compound & symmetry & system & functional & remark & result & expt. \\
\hline
lanthanum nickel boride (LaNi₁₂B₆) & Cmc2₁ & - & PBE0 & - & spin moment of Ni 0.00 μB & - \\
weissbergite (thallium antimony disulfide) & - & - & HSE06 hybrid DFT & it relaxed far from the starting structure & calculated least direct gap 2.17 eV & smallest direct gap 1.69 eV (300 K, reflectivity) \\
antifluorite dilithium telluride & - & - & r2SCAN, corrected for spin-orbit coupling & - & calculated least direct gap 3.57 eV & - \\
LiGaS2 & Pna21 & on the r2SCAN structure & an optimally tuned hybrid with spin-orbit coupling & - & calculated band gap 5.1 eV & optical gap 4.02 eV (at 80 K, from a Tauc plot of absorption, on a single crystal) \\
europium magnesium antimonide (EuMg₂Sb₂) & P3̄m1 & - & r2SCAN meta-GGA & - & volume 29 Å³/atom & volume 29.49 Å³/atom (diffraction) \\
tetraboron carbide & Cm & - & revPBE & - & longitudinal speed of sound 14.1 km/s; transverse speed of sound 8.87 km/s; Debye temperature 1488 K & B4C (R-3m): longitudinal speed of sound 14.3 km/s, transverse speed of sound 8540 m/s (300 K); B4C (rhombohedral, R-3m): Debye temperature 1300 K \\
Li3NiCoMnO6 & C2 & - & HSE06 hybrid DFT & - & highest phonon at Γ with LO-TO splitting 715 cm⁻¹ & - \\
C15 Cu₂Mg & - & geometry: r2SCAN & RPA & - & bulk modulus 95 GPa & bulk modulus 87.99 GPa (298 K, adiabatic) \\
potassium trihydrogen selenite & Pbcn & - & r2SCAN+D3 & - & volume 13 Å³/atom & - \\
pyrophanite (manganese(II) titanate) & - & - & PBEsol, harmonic, on the crystal relaxed again in that & without LO-TO splitting & top optical phonon 630 cm-1 & highest zone-centre phonon 684 cm⁻¹ (ilmenite, ceramic, 300 K, Raman spectroscopy) \\
3R-zirconium(II) chloride & - & - & revTPSS & it relaxed far from the starting structure & calculated band gap 0.9 eV & - \\
AuITe & P2₁/c & - & optB86b-vdW & - & volume 33 Å³/atom & volume 32.36 Å³/atom (diffraction) \\
marcasite-type ruthenium diantimonide & - & - & optB88-vdW & - & longitudinal speed of sound 4.99 km/s; transverse speed of sound 2.97 km/s; Debye temperature 346 K & Debye temperature 359 K (single crystal, calorimetric, specific heat) \\
K4Si23 & Pm-3n & - & r2SCAN meta-GGA & - & longitudinal speed of sound 8.06 km/s; transverse speed of sound 4.89 km/s; Debye temperature 591 K & Debye temperature 577 K (type-I clathrate) \\
beta-CdTeO3 & Pnma & - & revPBE & - & energy of formation -1.0 eV/atom & CdTeO3 (amorphous): formation enthalpy -618 kJ/mol \\
TeI4 & I41/amd & - & vdW-DF3-opt2 & - & lattice constant a 16.762 Å; lattice constant c 11.662 Å & a = 16.12, c = 11.2 Å (tetragonal, X-ray diffraction) \\